Crystal & Symmetry & System & Method & Remark & Result & expt. \\
\hline
monoclinic sodium lithium cadmium oxide NaLiCdO$_{2}$ & C2/m & - & GW (G0W0@r²SCAN) & - & calculated minimum direct energy gap 2.644 eV & - \\
tetragonal LuCuNO & P4/mmm & - & r2SCAN & - & average volume per atom 11.6 Å³ per atom & - \\
Sn4S7Se & R3m & at 6 GPa & r2SCAN & - & volumetric strain -10.27 % & - \\
tetragonal ordered Mg$_{0.5}$Zn$_{0.5}$Te & P$\bar{4}$m2 & -2.25% biaxial (001) strain at constant perpendicular cell length & r2SCAN & without LO-TO splitting & maximum zone-center phonon frequency (no LO-TO splitting) 319 cm-1 & - \\
cubic CaHe$_{2}$TiF$_{6}$ & Fm$\bar{3}$m & - & r2SCAN & doubtful & m$_{e}$* 4.85 m0 & - \\
orthorhombic Mg-Ir compound MgIr$_{3}$ & Imm2 & -2.25% biaxial (001) strain at constant perpendicular cell length & PBEsol & - & softest optical mode frequency at q = 0 (negative if unstable) 126.5 cm-1 & - \\
trigonal calcium magnesium phosphide CaMg$_{2}$P$_{2}$ & P$\bar{3}$m1 & ε = -3.6% along [0001], all other strain components zero & r2SCAN & - & strain energy 9.880 meV/atom; axial stress under uniaxial loading (tensile positive) -4.109 GPa & - \\
tetragonal Cr-Pd compound Cr$_{2}$Pd & P4/nmm & under 2 GPa pressure & CHGNet 0.3.0 (machine-learned potential) & - & average volume per atom 12.9 Å³ per atom & - \\
Mg2In3GaO8 & R-3m & -1.2% biaxial strain in the (11-20) plane & PBEsol & without LO-TO splitting & maximum zone-center phonon frequency (no LO-TO splitting) 621 cm-1 & - \\
hexagonal zirconium nickel antimonide ZrNiSb & P6$_{3}$mc & - & PET-OMat-S (machine-learned potential) & - & softest optical mode frequency at q = 0 (negative if unstable) 110.2 cm-1 & - \\
trigonal SnSi$_{5}$C$_{6}$ & P31m & - & HSE06 & - & m$_{e}$* 0.37 m0 & - \\
rhombohedral Ga$_{4}$Al$_{3}$P$_{3}$Sb$_{4}$ & R3m & - & r2SCAN & - & cell length a 4.146 Å; cell length c 71.23 Å; calculated density 4.416 g/cm³; average nearest-neighbor distance ⟨d$_{NN}$⟩ 2.474 Å; d$_{min}$(Al–first shell) 2.366 Å; longest Al–neighbour distance in the first coordination sphere 2.671 Å & - \\
PdNi2InSb & P3m1 & at 10 GPa & r2SCAN & without LO-TO splitting & maximum zone-center phonon frequency (no LO-TO splitting) 302 cm-1 & - \\
trigonal rubidium lanthanum tin bromide RbLaSnBr$_{6}$ & P312 & -1% isotropic strain within the (11$\bar{2}$0) plane & r2SCAN & - & ε$_{⊥}$ (normal to the (11$\bar{2}$0) plane) 1.143 % & - \\
tetragonal Au-Li-Cu compound AuLiCu$_{2}$ & P4/mmm & - & HISS & without LO-TO splitting & maximum zone-center phonon frequency (no LO-TO splitting) 384 cm-1 & - \\
orthorhombic AgPS & Pnma & under 3 GPa pressure & PBEsol & without LO-TO splitting & maximum zone-center phonon frequency (no LO-TO splitting) 518 cm-1 & - \\
monoclinic Al$_{2}$S$_{2}$Se & C2/m & - & HSE06+D3(BJ) & - & calculated bandgap energy 2.78 eV & - \\
InGaSe3 & Cmc21 & - & r²SCAN+D3(BJ) & - & average volume per atom 25.6 Å³ per atom & - \\
tetragonal Zn$_{2}$SnSiAs$_{4}$ & I$\bar{4}$2m & under 1.5 GPa pressure & HSE06 & - & average volume per atom 22.9 Å³ per atom & - \\
tetragonal Ba-Sr-Li compound BaSrLi & I4mm & - & HSE06 & without LO-TO splitting & maximum zone-center phonon frequency (no LO-TO splitting) 215 cm-1 & - \\
tetragonal Gd-Ir-Ga compound GdIr$_{2}$Ga$_{2}$ & I4/mmm & - & PBEsol & - & average volume per atom 17.6 Å³ per atom & - \\
orthorhombic Zr-Sn compound ZrSn$_{2}$ & Cmcm & - & SOGGA & - & average DOS within approximately ±0.2 eV of the Fermi level 0.355 states/eV per atom & - \\
rhombohedral BaGe$_{2}$I$_{6}$ & R$\bar{3}$m & - & r²SCAN+rVV10 & - & m$_{e}$* 0.35 m0 & - \\
cubic Au-In-Sn compound Au$_{6}$InSn & Fm$\bar{3}$m & - & r2SCAN & - & average volume per atom 18.7 Å³ per atom & - \\
InAlSe3 & R3c & - & PET-OMAD-S (machine-learned potential) & - & average volume per atom 22.7 Å³ per atom & - \\
tetragonal titanium vanadium silicide Ti$_{2}$VSi$_{2}$ & P4/mbm & - & BEEF-vdW & - & average volume per atom 14.5 Å³ per atom & - \\
rhombohedral ordered In$_{0.8}$Al$_{0.2}$As & R3m & - & LAK & doubtful: it includes the strain energy of another functional's geometry & formation enthalpy -0.45 eV atom⁻¹ & - \\
monoclinic zirconium titanium niobium nitride Zr$_{3}$TiNb$_{2}$N$_{6}$ & C2/m & - & SevenNet-0 (machine-learned potential) & - & formation enthalpy -1.46 eV atom⁻¹ & - \\
MnP-type nickel monosilicide & Pnma & - & r2SCAN & - & cell length a 5.121 Å; lattice parameter b 3.343 Å; cell length c 5.558 Å; calculated density 6.056 g/cm³; average nearest-neighbor distance ⟨d$_{NN}$⟩ 2.263 Å; d$_{min}$(Si–first shell) 2.263 Å & a = 5.175, b = 3.332, c = 5.609 Å (diffraction, on the paper's own axes), density 5.86 g/cm³ (B31 (MnP type)) \\
TaNiSi4 & R-3m & - & MS0 & - & average DOS within approximately ±0.2 eV of the Fermi level 0.407 states/eV per atom & - \\
orthorhombic Ag-Al compound AgAl$_{5}$ & Pmmm & - & PBEsol & - & Debye temperature from elastic constants 324.6 K & - \\
trigonal gallium aluminum antimonide GaAl$_{2}$Sb$_{3}$ & P3m1 & under 6 GPa pressure & GLLB-SC & - & calculated minimum direct energy gap 1.431 eV & - \\